Simulation summary

compound & space group & system & theory & formation energy from the elements [eV per atom] & measured \\
\hline
Tl3PbZrTe4I & P21/c & - & r2SCAN+rVV10 & -0.7 & - \\
CuPt$_{3}$BS$_{5}$ & P222$_{1}$ & - & r2SCAN & -0.5 & - \\
PdCu$_{5}$Zn$_{6}$ & P$\bar{3}$m1 & - & r2SCAN & -0.2 & - \\
YScNbN3 & P3m1 & - & r2SCAN & -1.8 & - \\
NiO$_{2}$ (nickel dioxide) & Fd$\bar{3}$m & - & r2SCANh & -0.9 & - \\
Be$_{2}$GeSiN$_{4}$ & Pmn2$_{1}$ & - & r2SCAN & -1.1 & - \\
Zn$_{3}$P$_{2}$ (zinc phosphide) & Ia$\bar{3}$ & - & r2SCAN & -0.3 & Zn3P2 (P42/nmc): formation enthalpy = -173 kJ/mol, or -0.359 eV per atom (give or take 0.022, from black phosphorus, at 298 K, from electromotive forces of galvanic cells) \\
LiRu7Rh4 & P-6m2 & no spin & r2SCAN & 0.0 & - \\
ScRu$_{4}$Si$_{3}$ & R$\bar{3}$m & - & r2SCAN & -0.8 & - \\
Rb$_{16}$Th$_{8}$Se$_{25}$ & P1 & - & r2SCAN+rVV10 & -1.8 & - \\
Sc$_{3}$TaN$_{4}$ & Cmmm & - & r2SCAN & -2.0 & - \\
Mg$_{2}$TeSe & P6$_{3}$/mmc & - & r2SCAN+rVV10 & -1.2 & - \\
LiNb$_{3}$ & P4/mmm & - & PBEsol & 0.1 & - \\
Cu3Au-type Mg$_{3}$In & - & - & r2SCAN & -0.1 & - \\
HfBeAs & P$\bar{6}$m2 & - & r2SCAN+rVV10 & -0.4 & - \\
YAgTe2 & P-421m & - & r2SCAN & -1.1 & - \\